{"compound": "Au8Zn2Sn (1 0 0)", "space_group": "C2/m, #12", "system": "7.1 Å film", "method": "DFT-HSE06", "computed VBM–CBM gap [eV]": 0.00}
{"compound": "Ti2MnPt2PdAl2", "space_group": "P-4m2, #115", "system": "neutral Al vacancy, 32-atom cell", "method": "DFT-PBEsol", "average DOS within approximately ±0.4 eV of the Fermi level [states/eV per atom]": 0.562}
{"compound": "InNbO4", "space_group": "C2/c, #15", "method": "DFT-PBEsol", "cell volume per atom [Å³ per atom]": 11.6, "measured": "InNbO4 (P2/c): volume = 11.96 Å³/atom (diffraction)"}
{"compound": "CaScCuSe3", "space_group": "Cmcm", "system": "Pt substituting for Cu, 1 in 6", "method": "DFT-HSE06", "remark": "doubtful: it includes the strain energy of another functional's geometry", "substitution energy [eV]": 1.39}
{"compound": "Sr2Ni3", "system": "(100) thin film, about 8 Å thick", "method": "DFT-r2SCAN", "remark": "doubtful: the cells may be in different spin or electronic states, so their differences needn't come from the stated change", "average DOS within approximately ±0.2 eV of the Fermi level [states/eV per atom]": 1.117}
{"compound": "Ti6RuCu5", "space_group": "Cm, #8", "system": "neutral H at an interstitial site, 36-atom cell, from the pure elements", "method": "DFT-HSE06", "remark": "doubtful: it includes the strain energy of another functional's geometry", "energy of formation [eV]": -0.86}
{"compound": "Sb6S2Se4Te3", "space_group": "P1, #1", "system": "neutral S vacancy (site 1 of 2), 30-atom cell, from the pure elements", "method": "SevenNet-l3i5+D3(BJ) (machine-learned potential)", "remark": "doubtful: it relaxed to a cell whose proportions differ from the given one's by over 8%", "energy of formation [eV]": 1.45}
{"compound": "Sc7In", "space_group": "Fm-3m, #225", "system": "neutral antisite In on the Sc sublattice (next to 2 In and 10 Sc), 32-atom cell", "method": "rMS-RPBEl", "average DOS within approximately ±0.4 eV of the Fermi level [states/eV per atom]": 1.422}
{"compound": "MgCdZn4S6", "space_group": "P3m1", "system": "neutral S vacancy (site 1 of 6), 36-atom cell, from the pure elements", "method": "DFT-HSE06", "energy of formation [eV]": 3.99}
{"compound": "MnNi3", "space_group": "P63/mmc, #194", "method": "PBEsol+SOC", "average DOS within approximately ±0.2 eV of the Fermi level [states/eV per atom]": 1.278, "largest local spin magnetic moment μ_spin [μ_B]": 3.185, "maximum on-site orbital magnetic moment (absolute value) [μ_B]": 0.031, "measured": "MnNi3 (Pm-3m): ordered moment = 3.5 μB (for Mn, neutron diffraction)"}
{"compound": "SrCaPd2Ag2", "space_group": "Imm2, #44", "method": "AM05", "remark": "doubtful: it includes the strain energy of another functional's geometry", "CaPdAg–SrPdAg mixing energy (Imma endmembers as reference) [meV per atom]": 4.001}
{"compound": "TiSnS4", "space_group": "P21/c", "method": "DFT-r2SCAN", "a [Å]": 6.144, "b [Å]": 6.171, "lattice constant c [Å]": 6.141, "crystallographic density D_x [g/cm3]": 4.206, "nearest-neighbor distance averaged over all atoms [Å]": 2.449, "∠(a, c) of the conventional cell [deg]": 90.38}
{"compound": "Y2LuScO6 (0 0 1)", "space_group": "P21/c, #14", "system": "8.6 Å film", "method": "DFT-HSE06", "ionization potential [eV]": 6.43}
{"compound": "Ta2W2S7Te", "space_group": "P1, #1", "system": "Sc at the Ta position (4-fold site), 1 in 4", "method": "HSE06+D3(BJ)", "remark": "doubtful: it includes the strain energy of another functional's geometry", "substitution energy [eV]": -0.08}
{"compound": "CdAt2", "space_group": "R-3m, #166", "method": "LAK", "remark": "doubtful: it includes the strain energy of another functional's geometry", "ΔH_f [eV per atom]": -0.83}
{"compound": "YbAu3 (0 0 1)", "space_group": "Pmmn, #59", "system": "10.4 Å film", "method": "MS-PBEl", "remark": "doubtful", "average DOS within approximately ±0.2 eV of the Fermi level [states/eV per atom]": 0.317}
{"compound": "Ta2Nb3Ge", "space_group": "Cmmm", "method": "DFT-PBEsol", "average DOS within approximately ±0.4 eV of the Fermi level [states/eV per atom]": 0.887, "Nb5Ge–Ta5Ge mixing energy (Cmmm endmembers as reference) [meV per atom]": -3.187}
{"compound": "Sr2AgPdNi4Au4", "space_group": "C2, #5", "method": "DFT-PBEsol", "ΔH_f [eV per atom]": -0.23}
{"compound": "BaLa2SnO6 (0 0 1)", "space_group": "P21/c, #14", "system": "8.7 Å film", "method": "DFT-HSE06", "ionization potential [eV]": 4.66}
{"compound": "Rb3NbSeTe3", "space_group": "R3m, #160", "method": "DFT-r2SCAN", "a [Å]": 12.62, "lattice constant c [Å]": 7.332}
{"compound": "InGaAl3Sb5", "space_group": "P1, #1", "system": "Tl at the Al position (site 3 of 3), 1 in 9", "method": "DFT-r2SCAN", "substitution energy [eV]": 0.79}
{"compound": "Ni3Se4O10Cl2", "space_group": "C2/m, #12", "system": "Fe at the Ni position (site 1 of 2), 11.1% Fe", "method": "DFT-PBEsol", "remark": "not the ground state; doubtful", "computed largest E_g near the Fermi energy [eV]": 0.748}
{"compound": "InGaPSb", "space_group": "I212121", "system": "neutral P vacancy, 32-atom cell, from the pure elements", "method": "PET-MAD-S 1.6+D3(BJ) (machine-learned potential)", "energy of formation [eV]": 2.71}
{"compound": "Ti2Ge (0 0 1)", "space_group": "I4/mmm, #139", "system": "14.3 Å film", "method": "TM", "average DOS within approximately ±0.2 eV of the Fermi level [states/eV per atom]": 1.136}